Computed values

At the DFT (r2SCAN) level, antifluorite potassium monoxide shows a mean electron mass of 0.41 m_e.
According to PET-MAD-S 1.6 (machine-learned potential), rock-salt lithium chloride (space group Fm-3m) (-2% biaxial strain in the (001) plane) has a volume of 16.3 Å³/atom. As measured, unstrained LiCl (Fm-3m) has a volume of 17.00 Å³/atom (diffraction).